AgLa (Pm-3m): theory against experiment

Lattice constant a. Calculations give 3.752 Å with PBEsol. Measurements give 3.814 Å (CsCl type, polycrystal, 298 K, X-ray diffraction), 3.815 Å (295 K), 3.79 Å (CsCl type) and 3.792 Å (1.8 K, neutron diffraction).

Bulk modulus. Calculations give 47.99 GPa with PET-OMat-S (machine-learned potential), 50.55 GPa with PBE, 54.89 GPa with r²SCAN, 48.1 GPa with MACE-MPA-0 (machine-learned potential), 65 GPa with LDA, 49.11 GPa with CHGNet 0.3.0 (machine-learned potential), 55.68 GPa with PET-OMAD-S (machine-learned potential) and 57.96 GPa with PBEsol. In the lab it is 48.9 GPa (270 K, from measured elastic constants).

Volume. Calculations give 25.49 Å³/atom with LDA, 27.11 Å³/atom with MS2, 28.19 Å³/atom with PET-OMat-S (machine-learned potential), 28.25 Å³/atom with HSE06, 28.11 Å³/atom with PBE, 26.42 Å³/atom with PBEsol, 27.35 Å³/atom with PET-MAD-S 1.6 (machine-learned potential), 27.31 Å³/atom with r²SCAN+rVV10, 27.99 Å³/atom with r²SCAN-L, 29.07 Å³/atom with RPBE, 28.27 Å³/atom with HSE03, 27.78 Å³/atom with r²SCAN, 28.26 Å³/atom with CHGNet 0.3.0 (machine-learned potential) and 26.42 Å³/atom with WC. Experiment gives 26.58 Å³/atom (diffraction).